Q: What does PET-OMat-S (machine-learned potential) give for a sheet of FeCrBr₆ (in-plane εxx = εyy = +1.6%) (remark: not the ground state)?
A: The energy difference ΔE with respect to the unstrained lattice is 2.011 meV/atom and the mean in-plane 2D stress (positive = tensile) is -0.455 N/m.

Q: What does PBE give for PtNiAl3 [P3m1] (+3% biaxial strain in the (0001) plane)?
A: The a-axis length is 4.275 angstrom, the unit-cell edge length c is 5.009 angstrom, the density is 7.009 g/cm^3, the average nearest-neighbour interatomic distance is 2.491 angstrom, the shortest Pt–neighbor distance in the first coordination shell is 2.492 angstrom and the maximum first-shell Pt–neighbour separation r_max is 2.898 angstrom.

Task: estimate the HSE06 result for Nb₂Na₂O₃S₃ [#146].
Answer: calculated bandgap 1.88 eV

Q: What does r2SCAN give for AlInO₃ [#167]?
A: The elastic tensor component C13 is 94.40 GPa, the elastic tensor component C33 is 324.1 GPa, the elastic tensor component C44 is 98.47 GPa, the Poisson's ratio νH in the Hill approximation is 0.329, the polycrystalline longitudinal elastic wave velocity vl is 7.003 km s⁻¹ and the transverse elastic wave velocity in the polycrystal is 3.537 km s⁻¹.

Task: estimate the SevenNet-l3i5 (machine-learned potential) result for L10 FeNi [#123] (remark: without LO-TO splitting).
Answer: highest-frequency Γ mode without LO–TO splitting 236 1/cm

Q: What does PBEsol give for wurtzite GaSb [#186] ((0001) biaxial strain, ε = -0.5%) (remark: without LO-TO splitting)?
A: The highest-frequency Γ mode without LO–TO splitting is 224 1/cm.
As measured, GaSb (F-43m) has a highest zone-centre phonon of 226 cm⁻¹ (by Raman scattering, on a bulk sample).

Task: estimate the PBE result for SrTiO3 [R3m].
Answer: cell volume per atom 12.4 Å³ per atom
Experiment gives SrTiO3 (Pm-3m) a volume of 11.91 Å³/atom (diffraction).

Task: estimate the PBEsol result for cubic perovskite ZrPbO₃.
Answer: electron effective mass m* 0.27 m_e

Q: What does PBE give for hexagonal LaCl3 [P63/m] (-0.8% biaxial strain in the (0001) plane) (remark: without LO-TO splitting)?
A: The highest-frequency Γ mode without LO–TO splitting is 243 1/cm.
Measurements on unstrained LaCl3 (P63/m) find a highest zone-centre phonon of 217 cm⁻¹ (Raman scattering).

Task: estimate the GLLB-SC result for a sheet of ZnSnTe₂.
Answer: electron effective mass m* 0.34 m_e

Task: estimate the GFN1-xTB (tight binding) result for AlAs ((001) biaxial strain, ε = -0.5%).
Answer: cell volume per atom 21.6 Å³ per atom
In the lab, unstrained AlAs (F-43m) shows a volume of 22.67 Å³/atom (diffraction).

Task: estimate the PBEsol result for wurtzite GaN [P63mc] (-0.5% biaxial strain in the (0001) plane) (remark: without LO-TO splitting).
Answer: highest-frequency Γ mode without LO–TO splitting 682 1/cm
Measurements on unstrained GaN (P63mc) find a highest zone-centre phonon of 692 cm⁻¹ (300 K, inelastic x-ray scattering).